At the r2SCAN level, Sr₃CaIr₂O₉ in P2₁/c shows a volume of 13 Å³/atom. Measurements on it find a volume of 13.20 Å³/atom (300 K, diffraction).
According to r²SCAN+SOC, TlBiBr₄ in C2/c has a r2SCAN gap with the coupling of 2.16 eV.
At the r²SCAN+rVV10 level, In3AsSe2S in Pmn21 shows a mean Bader charge (In) of 1.07 e, a mean Bader charge (As) of -0.85 e, a mean Bader charge (Se) of -0.73 e and a mean Bader charge (S) of -0.91 e.
At the r2SCAN level, Sr₂Zn₄Sn₃Bi in P4̄m2 shows an electrons per atom (filled shells, Bi 6s) of 1.9, a band centre from the Fermi level (filled shells, Bi 6s) of -11.34 eV, an electrons per atom (filled shells, Bi 6p) of 3.9 and a band centre from the Fermi level (filled shells, Bi 6p) of -3.38 eV.
At the r2SCAN level, Hf₂Ni₃Sn₂ in R3m shows an interband ε2 (0.5 eV) of 18, an interband ε2 (0.75 eV) of 29, an interband ε2 (1 eV) of 20, an interband ε2 (1.25 eV) of 14, an interband ε2 (1.5 eV) of 19 and an interband ε2 (2 eV) of 17.
According to r2SCAN, SrTi₄N₆ in Cmcm has a field gradient Vzz (Sr) of -7.82 ×10²¹ V/m², a field gradient's asymmetry (Sr) of 0.52, a quadrupole coupling size (Sr) of 57.7 MHz and a highest NQR line (Sr) of 9.40 MHz.
At the r2SCAN level, EuTmCuS₃ in Cmcm shows an other spins edge below the valence band top of 1.34 eV and an other spins edge above the conduction band bottom of 0.02 eV.
According to r2SCAN, Ag₂AuSnS₄ in I4̄2m has an interband ε2 (3 eV) of 3.0 and an interband ε2 (5 eV) of 6.0.
According to r2SCAN, Ce₂YN₃ in Immm has an interband ε2 (3 eV) of 4.4 and an interband ε2 (5 eV) of 4.7.
At the r²SCAN+U+rVV10 shifted to the HSE06 gap level, Cs2CrCl5 in P4/mmm shows an onset of direct absorption at 1 per μm of 3.54 eV, a calculated onset above band gap of 0.48 eV, an onset of direct absorption at 10 per μm of 3.67 eV, a direct absorption at 589 nm of 0.00 per μm and an efficiency of an ideal solar cell 0.5 μm thick by direct absorption of 1.4 %.
According to r2SCAN, KYMo₂O₈ in Pbcn has an elastic constant (C11) of 106 GPa, an elastic constant (C12) of 20.8 GPa, an elastic constant (C13) of 28.5 GPa, an elastic constant (C22) of 32.4 GPa, an elastic constant (C23) of 23.7 GPa and an elastic constant (C33) of 71.7 GPa.
According to HSE06, BaHo₂Te₄ in Pnma (remark: 4f levels left out) has a calculated band gap of 1.3 eV.
According to r2SCAN, BaCoAgP in P4/nmm has a states at the Fermi level per eV per atom of its element (Ba 5d) of 0.63, a states at the Fermi level per eV per atom of its element (Co 3d) of 0.68, a states at the Fermi level per eV per atom of its element (Ag 4d) of 0.028 and a states at the Fermi level per eV per atom of its element (P 3p) of 0.31.
According to r²SCAN+rVV10, TaCl₄F in I4̄ has a shear modulus of 6.6 GPa, a Young's modulus of 16.4 GPa, a Poisson ratio of 0.25, a density of 3.64 g/cm³, a hydrostatic bulk modulus of 11.0 GPa and a universal anisotropy index of 0.27. In the lab, TaCl4F (I-4) shows a density of 3.57 g/cm³ (tetragonal, calculated from X-ray cell).
According to HSE06, C₁₈H₄₈Ge₄Si in R3 has a calculated band gap of 5.7 eV.
At the r2SCAN level, Y₃Ga in Immm shows a volume of 28 Å³/atom.